r²SCAN+rVV10 run on W6AlGe [Pm-3] finished: mean atomic volume = 15.2 Å^3/atom
PBE0 run on Cu2ZnSiSSe3 [Cm] (remark: without LO-TO splitting) finished: highest Γ-point phonon frequency = 475 cm⁻¹
DFT (r2SCAN) run on RuNb3 [Fm-3m, no. 225] (remark: doubtful: differences from other cells or methods may come from unequal k-meshes, smearings or other settings; without LO-TO splitting) finished: highest Γ-point phonon frequency = 232 cm⁻¹
hybrid DFT (HSE06) run on Pt3IrTi4Ge4 [P-43m, no. 215] finished: DOS within ~0.4 eV of EF = 0.511 states/eV per atom
r²SCAN+SOC run on NbHfN2 [Pmm2, no. 25] finished: DOS within ~0.2 eV of EF = 0.535 states/eV per atom, Fermi-surface average of vF = 3.306 10⁵ m/s
hybrid DFT (HSE06) run on HfZrMoRh [P4mm], at 3 GPa (remark: without LO-TO splitting) finished: highest Γ-point phonon frequency = 224 cm⁻¹
r²SCAN+rVV10 run on NiHfSi2 [Pmn2_1, no. 31] finished: DOS within ~0.2 eV of EF = 0.253 states/eV per atom
PET-OMAD-S (machine-learned potential) run on MgLiNaS2 [I-4m2, no. 119] finished: E_f = -1.24 eV atom⁻¹
vdW-DF2 run on Ag2ZnSc [P4mm, no. 99] finished: mean atomic volume = 19.7 Å^3/atom
PBEsol+SOC run on B2 CuPd finished: E_f = -0.11 eV atom⁻¹ [experimental value: formation enthalpy -25.3 kJ/mol, or -0.131 eV/atom]
DFT (PBEsol) run on beryllium telluride [F-43m, no. 216], +2.4% biaxial strain in the (110) plane, other dimensions held finished: calculated lowest direct band-gap energy E_dir = 3.287 eV [experimental value: unstrained BeTe (F-43m): smallest direct gap 4.1 eV (298 K)]
RS-DDH run on ordered Hf0.25Zr0.5Ti0.25O2 [P-42m, no. 111], +1% biaxial strain in the (100) plane, other dimensions held finished: calculated lowest direct band-gap energy E_dir = 5.379 eV